Computed values

| formula | symmetry | system | experiment | functional | remark | result |
|---|---|---|---|---|---|---|
| monoclinic TaMo₃S₆Se₂ | Pm | -2% equibiaxial strain in (001) | - | PBE+D3(BJ) | - | volume 17.7 Å³ per atom |
| monoclinic scandium yttrium nitride Sc₅YN₆ | C2/m | - | - | PET-MAD-S 1.6+D3(BJ) (machine-learned potential) | - | lowest optical phonon at the zone centre (negative if imaginary) 165.0 cm⁻¹ |
| cubic vanadium germanide VGe₃ | Pm-3n | +2.4% strain along the [111] axis, no transverse cell relaxation | - | SCAN | - | calculated band gap 0.00 eV |
| indium gallium sulfide InGaS₃ | - | 2D form, constrained to the InGaSe₃ lattice | - | PBEsol+SOC | doubtful | electron affinity 6.46 eV |
| CdH₂O₂ | - | 2D form | - | PBEsol+U | - | lowest optical phonon at the zone centre (negative if imaginary) 220.1 cm⁻¹ |
| rhombohedral intermetallic Ru₂CoNiAl₄ | R-3m | - | - | PET-OMat-S (machine-learned potential) | - | shear modulus (Hill average) 107.7 GPa; Young's modulus (Hill average) 270.5 GPa; elastic constant C11 334.6 GPa; elastic constant C12 114.5 GPa; elastic constant C13 105.0 GPa; elastic constant C33 345.1 GPa |
| monoclinic hafnium vanadium molybdenum nitride HfV₂MoN₄ | P2/m | -2.4% biaxial (001) strain at constant perpendicular cell length | - | DFT-PBE | - | mean distance to the nearest neighbour 2.109 Å; shortest distance from V to its first shell of neighbours 2.101 Å; longest distance from V to its first shell of neighbours 2.171 Å |
| bunsenite (nickel(II) oxide) | - | +2.4% equibiaxial strain in (001) | - | WC | not the ground state; doubtful | net moment 0.82 μB per atom |
| rhombohedral Zr₅SiN₈ | R-3m | - | - | DFT-PBE | - | mean electron mass 0.36 electron masses |
| HfZr | R-3m | - | - | DFT-PBEsol | - | density of states within about 0.2 eV of the Fermi level 1.439 states/eV per atom; mean Fermi velocity 4.734 10⁵ m/s |
| hexagonal KHfPBr₂ | P-6m2 | - | - | GW (G0W0@LDA) | - | calculated smallest direct gap 2.277 eV |
| rhombohedral Sb₂VFeO₆ | R3 | - | - | DFT-PBEsol | not the ground state; doubtful | energy of formation -1.52 eV per atom |
| SnSe | - | sheet, -2% biaxial strain in its plane | - | DFT-PBEsol | - | mean distance to the nearest neighbour 2.701 Å; height between the outermost atoms 2.772 Å; shortest distance from Sn to its first shell of neighbours 2.701 Å; longest distance from Sn to its first shell of neighbours 2.938 Å |
| rhombohedral zirconium tungsten carbide Zr₄WC₅ | R-3m | +3% strain along the [0001] axis, no transverse cell relaxation | - | DFT-PBEsol | - | density of states within about 0.2 eV of the Fermi level 0.231 states/eV per atom; energy relative to the unstrained cell 15.51 meV/atom; uniaxial stress, positive in tension 13.71 GPa |
| cadmium zinc chloride CdZnCl₄ | - | 2D form, +2% equibiaxial in-plane strain | - | optB88-vdW | - | energy relative to the unstrained cell 4.767 meV/atom; mean in-plane stress, positive in tension 0.914 N/m |
| hexagonal indium gallium phosphide InGa₂P₃ | P6₃mc | - | - | DFT-r2SCAN | - | elastic constant C33 178.9 GPa; elastic constant C44 37.91 GPa; Poisson's ratio (Hill average) 0.253; Vickers hardness (empirical estimate) 7.006 GPa; longitudinal speed of sound in a polycrystal 5.676 km/s; transverse speed of sound in a polycrystal 3.263 km/s |
| tetragonal europium palladium germanide EuPd₂Ge₂ | P4/nmm | -0.75% equibiaxial strain in (110) | - | PET-OMat-S (machine-learned potential) | - | energy relative to the unstrained cell 0.547 meV/atom; mean in-plane stress, positive in tension -0.586 GPa |
| rhombohedral InSbNi₂O₆ | R3 | -1% equibiaxial strain in (0001) | - | DFT-PBEsol | - | net moment 0.00 μB per atom |
| cubic sodium hexafluoroindate | Fm-3m | - | - | DFT-r2SCAN | - | volume 14.8 Å³ per atom |
| cubic manganese indium carbide Mn₃InC | Pm-3m | ferromagnetic | - | DFT-PBEsol | - | net moment 0.85 μB per atom |
| trigonal yttrium scandium aluminum nitride YScAlN₃ | P3m1 | constrained to the YScGaN₃ lattice | - | AM05 | - | calculated band gap 0.29 eV |
| cubic Hf₄CN₃ | Pm-3m | P = 7.5 GPa | - | DFT-PBEsol | - | lattice constant a 4.490 Å; density 14.09 g/cm³; mean distance to the nearest neighbour 2.245 Å; mean distance from the Hf site to its 6 nearest neighbours 2.245 Å |
| orthorhombic tin hafnium sulfide SnHfS₃ | Pnma | -1% axial strain in the [010] direction | SnHfS3 (Pnma): a = 9.139, b = 3.694, c = 13.875 Å (diffraction, on the paper's own axes); unstrained SnHfS3 (orthorhombic, Pnma): density 5.578 g/cm³ (calculated from X-ray cell) | DFT-PBEsol | - | lattice constant a 9.160 Å; lattice constant b 3.630 Å; lattice constant c 13.70 Å; density 5.735 g/cm³; mean distance to the nearest neighbour 2.536 Å; shortest distance from Hf to its first shell of neighbours 2.507 Å |
| tetragonal strontium tin titanium oxide Sr₂SnTiO₆ | P4/mmm | - | - | HSEsol | - | calculated band gap 3.25 eV |